Simulation summary

crystal; symmetry; case; method; volume [Å³ per atom]; experiment
monoclinic AlB3P4; Cm; -; CHGNet 0.3.0 (machine-learned potential); 13.7; -
monoclinic SnAuPd4; C2/m; -; SOGGA; 15.5; -
monoclinic LiS8; C2; -; r²SCAN; 21.9; -
rhombohedral CdCN2; R-3m; +0.5% biaxial strain in the (0001) plane; r²SCAN; 13.3; unstrained CdCN2 (R-3m): volume = 13.10 Å³/atom (diffraction)
tetragonal InBaSiF; P4/nmm; -; GGA-PBEsol; 23.0; -
ZnHfN2; I41/amd; -; GGA-PBEsol; 11.2; -
tetragonal GeNb2SiSb2; P-4m2; -; r²SCAN; 18.7; -
NbP2; C2/m; +0.5% biaxial strain in the (001) plane; r2SCAN+D3(BJ); 15.9; -
1T-SnSe2; P-3m1; +0.75% uniaxial strain along [1-100]; DFT-LDA; 25.0; unstrained SnSe2 (P-3m1): volume = 25.64 Å³/atom (diffraction)
hexagonal AuCu3Ba4; P-6m2; -; r2SCAN+SOC; 37.1; -
tetragonal Si7C; P-4m2; -; GFN1-xTB (tight binding); 18.8; -
InAl4P4Sb; R3m; +3% uniaxial strain along [11-20]; GAM; 23.8; -
rhombohedral Zn5Mg2S5Te2; R3m; -; r²SCAN; 23.0; -
K2PtS2; Cmc21; -; r²SCAN; 24.9; K2PtS2 (Immm): volume = 23.82 Å³/atom (diffraction)
hexagonal NiGe; P6/mmm; -; HSE; 13.8; NiGe (Pnma): volume = 13.40 Å³/atom (diffraction)
rhombohedral Al4InP5; R3m; at 4.5 GPa; HSE; 20.5; -
Ag2CaPbBr6; R3; -; HSE; 31.6; -
monoclinic SnSi3; C2/m; -; HSE; 23.3; -
orthorhombic CdCaBaP2; Cmc21; -; r²SCAN; 26.6; -
triclinic Cs2Sb2STe2Se; P1; -; HSE; 44.6; -
orthorhombic NiZr3N; Cmcm; -; AM05; 15.7; -
trigonal Mo2Nb2TiN5; P3m1; -; r²SCAN; 10.3; -
tetragonal Rh2TiGe2; I4/mmm; -; GGA-PBEsol; 15.7; -
trigonal AlSiCN; P3m1; -; CHGNet 0.3.0+D3(BJ) (machine-learned potential); 10.3; -